Computed values

Formula, Symmetry, Case, Functional, Remark, Theoretical Eg [eV], lab value
Cd3Se2S, No. 9, -, GW (G₀W₀@HSE06), -, 2.18, -
MoHfSb4, No. 8, -, PBE0, -, 0.10, -
PbTi3O7, P21/m, -, HSE06 hybrid DFT, -, 3.29, -
Ga3Ti5, No. 193, no spin, r2SCAN meta-GGA, -, 0.00, -
rock-salt GeSe, Fm-3m, -, HSE06 with spin-orbit coupling, -, 0.12, "GeSe (Pnma): band gap 1.0 eV (single crystal, optical absorption)"
K2TeI6, No. 14, -, HSE06 hybrid DFT, -, 2.17, optical gap 1.38 eV (optical)
Mg3CaSi4O12, No. 5, -, HSE06 hybrid DFT, -, 6.73, -
ferroelectric TaLiO3, No. 161, -, HSE06 hybrid DFT, -, 5.38, band gap 4.7 eV
MgSiO3, No. 2, -, DD-RSH-CAM, -, 8.55, "MgSiO3 (enstatite, Pbca): band gap 8.8 eV (300 K, normal-incidence specular reflectance)"
NdGa3B4O12, No. 146, -, r2SCAN+rVV10, 4f levels left out, 5.49, -
Ca3K2I8, No. 12, start: HSE06, GW (G₀W₀@HSE06), -, 6.66, -
Zn3MgO4, No. 8, -, HSE06 hybrid DFT, -, 3.08, "Zn3MgO4 (alloy, P63mc): band gap 3.83 eV (film, optical absorption)"
SnBaO3, No. 148, -, HSE06 hybrid DFT, -, 4.42, "SnBaO3 (perovskite, Pm-3m): band gap 3.1 eV"
CdHgSeS, No. 160, -, G0W0 with spin-orbit coupling, -, 0.53, -
BaCaMgP2, Cmc21, -, HSE06 hybrid DFT, -, 1.38, -
andalusite-type Al2GeO5, -, -, HSE06 hybrid DFT, -, 5.70, -